Bi3Sb [Cm], +1.5% uniaxial strain along [100] / GGA-PBE / unit-cell edge length a 8.542 angstrom / unit-cell edge length b 4.530 angstrom / unit-cell parameter c 7.822 angstrom / density 8.649 g cm⁻³ / mean nearest-neighbor separation 3.046 angstrom / shortest bond length from Sb to its first coordination sphere 3.022 angstrom
ordered Sc0.6In0.4N [C2/m] / GGA-PBE / unit-cell edge length a 10.69 angstrom / unit-cell edge length b 3.261 angstrom / unit-cell parameter c 7.957 angstrom / density 5.972 g cm⁻³ / mean nearest-neighbor separation 2.254 angstrom / lattice angle β of the conventional cell 119.4 °
CPb3 [Pm], under uniaxial strain of -1.2% in the [100] direction / GGA-PBEsol / unit-cell edge length a 7.865 angstrom / unit-cell edge length b 3.554 angstrom / unit-cell parameter c 12.18 angstrom / density 9.285 g cm⁻³ / mean nearest-neighbor separation 2.485 angstrom / shortest bond length from C to its first coordination sphere 1.286 angstrom
tetragonal InTe / GGA-PBE / unit-cell edge length a 8.596 angstrom / unit-cell parameter c 7.198 angstrom / density 6.054 g cm⁻³ / mean nearest-neighbor separation 3.038 angstrom / shortest bond length from Te to its first coordination sphere 2.851 angstrom / longest Te bond length in the first coordination shell 2.851 angstrom; vs experimental value: a = 8.44, c = 7.13 Å (TlSe type), density 6.29 g/cm³ (tetragonal)
zirconium tin sulfide ZrSn3S8 [R-3m], under uniaxial strain of +1.2% in the [0001] direction / GGA-PBEsol / unit-cell edge length a 7.312 angstrom / unit-cell parameter c 18.11 angstrom / density 4.181 g cm⁻³ / mean nearest-neighbor separation 2.573 angstrom / shortest bond length from Zr to its first coordination sphere 2.581 angstrom / longest Zr bond length in the first coordination shell 2.581 angstrom
calcium hafnium hydride CaHfH6 [C2/m] / LDA / unit-cell edge length a 6.419 angstrom / unit-cell edge length b 3.235 angstrom / unit-cell parameter c 6.410 angstrom / density 6.285 g cm⁻³ / mean nearest-neighbor separation 1.968 angstrom / lattice angle β of the conventional cell 116.9 °
thulium nickel arsenide TmNi4As2 [P4_2/mnm] / GGA-PBE / unit-cell edge length a 7.189 angstrom / unit-cell parameter c 3.774 angstrom
ruthenium niobium oxide RuNbO4 [Cmmm] / GGA-PBE / unit-cell edge length a 6.697 angstrom / unit-cell edge length b 6.736 angstrom / unit-cell parameter c 3.047 angstrom / density 6.233 g cm⁻³ / mean nearest-neighbor separation 2.014 angstrom / shortest bond length from O to its first coordination sphere 2.006 angstrom
PbAs2S4 [Pnma], (010) biaxial strain, ε = -0.75% / GGA-PBE / unit-cell edge length a 9.396 angstrom / unit-cell edge length b 3.765 angstrom / unit-cell parameter c 18.39 angstrom / density 4.953 g cm⁻³ / mean nearest-neighbor separation 2.431 angstrom / shortest bond length from S to its first coordination sphere 2.285 angstrom; vs experimental value: PbAs2S4 (Pnma): a = 7.89, b = 4.19, c = 19.62 Å (diffraction, on the paper's own axes); unstrained PbAs2S4 (sartorite, P21/c): density 5 g/cm³
rhombohedral double perovskite TaBiBa2O6, (0001) biaxial strain, ε = +1% / GGA-PBE / unit-cell edge length a 6.210 angstrom / unit-cell parameter c 14.71 angstrom / density 7.712 g cm⁻³ / mean nearest-neighbor separation 2.205 angstrom / shortest bond length from O to its first coordination sphere 2.020 angstrom / longest O bond length in the first coordination shell 2.020 angstrom
cubic spinel In2ZnS4 / GGA-PBEsol / unit-cell edge length a 10.58 angstrom / density 4.749 g cm⁻³ / mean nearest-neighbor separation 2.431 angstrom; vs experimental value: a = 10.622 Å, density 4.74 g/cm³ (spinel, prepared at 40 kbar and 670 K, quenched)
calcium cadmium phosphide CaCd2P2 [P-3m1] / GGA-PBEsol / unit-cell edge length a 4.252 angstrom / unit-cell parameter c 6.930 angstrom / density 5.002 g cm⁻³ / mean nearest-neighbor separation 2.672 angstrom / shortest bond length from Ca to its first coordination sphere 2.959 angstrom / longest Ca bond length in the first coordination shell 2.959 angstrom; vs experimental value: a = 4.277, c = 7.031 Å (CaAl2Si2 type, X-ray diffraction), density 4.87 g/cm³ (CaAl2Si2 type, X-ray density, X-ray diffraction)
L11 CuNi, under uniaxial strain of +1.5% in the [0001] direction / GGA-PBEsol / unit-cell edge length a 2.465 angstrom / unit-cell parameter c 12.38 angstrom / density 9.346 g cm⁻³ / mean nearest-neighbor separation 2.465 angstrom / shortest bond length from Ni to its first coordination sphere 2.465 angstrom / longest Ni bond length in the first coordination shell 2.507 angstrom
Zr3Ga2 [P4/mbm] / GGA-PBEsol / unit-cell edge length a 7.266 angstrom / unit-cell parameter c 3.667 angstrom / density 7.087 g cm⁻³ / mean nearest-neighbor separation 2.689 angstrom / shortest bond length from Zr to its first coordination sphere 2.757 angstrom / longest Zr bond length in the first coordination shell 3.245 angstrom; vs experimental value: a = 7.349, c = 3.692 Å (diffraction)
barium manganese tin oxide Ba2MnSn2O7 [P-42_1m] / PBE+U / unit-cell edge length a 8.844 angstrom / unit-cell parameter c 5.880 angstrom
intermetallic Pd2Ag7Cu3Sn4 [Pm] / GGA-PBEsol / unit-cell edge length a 5.756 angstrom / unit-cell edge length b 4.595 angstrom / unit-cell parameter c 10.10 angstrom / density 10.16 g cm⁻³ / mean nearest-neighbor separation 2.767 angstrom / lattice angle β of the conventional cell 90.29 °